First-principles data

r2SCAN+rVV10 gives the (10-10) surface of Zr<sub>2</sub>RuGa<sub>3</sub> [P6<sub>3</sub>/mmc, No. 194] a work function of 3.70 eV.
r2SCAN+rVV10 gives WGa<sub>31</sub>Sb<sub>24</sub>As<sub>8</sub> [Cm, No. 8] a formation energy of -0.19 eV per atom.
r2SCAN+U predicts that mullite-type Bi<sub>2</sub>Fe<sub>4</sub>O<sub>9</sub> has a net magnetic moment of 0.00 μB per atom.
HSE06 predicts that Sr2AlSbO6 [Fm-3m] has a calculated least direct gap of 4.23 eV.
r2SCAN+rVV10 gives Nd2Ag2InSn [P3m1] a density of 8.12 g/cm³, an energy above competing phases of 28 meV/atom and a states at Fermi level of 0.71 per eV per atom.
r2SCAN predicts that Y<sub>3</sub>BiS<sub>6</sub> [P2<sub>1</sub>/m, No. 11] has a depth of the self-trapped hole's level of 1.23 eV and a hole self-trapping energy of 0.336 eV.
HSE06 predicts that SrB<sub>2</sub>S<sub>4</sub> [R-3, No. 148] has a calculated least direct gap of 3.94 eV and a calculated band gap with spin-orbit coupling of 3.94 eV.
HSE06 gives La8Ga7SbO24 [P-1] (no spin) a formation energy of -2.69 eV per atom.
HSE06 gives Na<sub>2</sub>ReO<sub>3</sub> [P6<sub>3</sub>/mcm, No. 193] a calculated band gap of 2.89 eV.
r2SCAN, from the Fermi surface gives Ti2Ge3Si [C2221] a mean plasma frequency of 4.86 eV.
r2SCAN predicts that La<sub>15</sub>Ni<sub>8</sub>O<sub>32</sub> [Cm, No. 8] has a volume of 13.4 Å³ per atom.
PET-MAD gives the (2 1 1) surface of Zr<sub>4</sub>PtGa [I422, No. 97] an adsorption energy of whole H2O by a learned potential, which relaxed the structures of -1.23 eV.
HSE06 gives K<sub>2</sub>Nb<sub>3</sub>Br<sub>9</sub> [C2/m, No. 12] a calculated band gap of 1.43 eV.
HSE06 gives K<sub>2</sub>BeSe<sub>2</sub> [Ibam, No. 72] a calculated band gap of 3.77 eV.
r2SCAN predicts that FeSc<sub>17</sub>Ir<sub>6</sub>O<sub>36</sub> [P1, No. 1] has a formation energy of -2.94 eV per atom.
r2SCAN gives the (0 1 0) surface of Sc<sub>4</sub>As<sub>3</sub>S [Cmmm, No. 65] an adsorption energy of whole NH3 in r2SCAN of -0.97 eV.
r2SCAN gives InSbO4 [P21/c] (no spin) a density of 6.81 g/cm³ and a cohesive energy of 4.44 eV/atom. As measured, InSbO4 (monoclinic) has a density of 6.89 g/cm³.
HSE06 predicts that Zn4Se3S [I-42m] has a formation energy of -0.89 eV per atom.
r2SCAN+rVV10 predicts that V<sub>3</sub>WSb<sub>4</sub>O<sub>20</sub> [P2, No. 3] has a density of 5.52 g/cm³, an energy above competing phases of 189 meV/atom, a cohesive energy of 5.08 eV/atom and a states at Fermi level of 0.11 per eV per atom.
a Pourbaix diagram (r2SCAN, with tabulated energies of ions and oxides) gives C15 HfW<sub>2</sub> (pH: 7) a driving force to decompose in water at pH 7 and 1.23 V of 9.06 eV per atom, a share of its atoms other than O and H that dissolve or leave as gas at pH 7 and 1.23 V of 67 % and a volume of the solids with oxygen that it turns into at pH 7 and 1.23 V, over its own of 0.6.
QSGW predicts that Ag<sub>3</sub>Hg<sub>2</sub>In<sub>3</sub>Te<sub>8</sub> [P-4, No. 81] has a calculated band gap of 0.90 eV.
G0W0 from r2SCAN gives KSmSe<sub>2</sub> [R-3m, No. 166] (remark: 4f levels left out) a calculated band gap by G0W0 of 3.44 eV.
r2SCAN gives MgHgS<sub>2</sub> [I-42d, No. 122] a formation energy of -0.92 eV per atom.
r2SCAN gives Sc3InS6 [I41/amd] a density of 3.19 g/cm³, an energy above competing phases of 13 meV/atom and a cohesive energy of 5.03 eV/atom.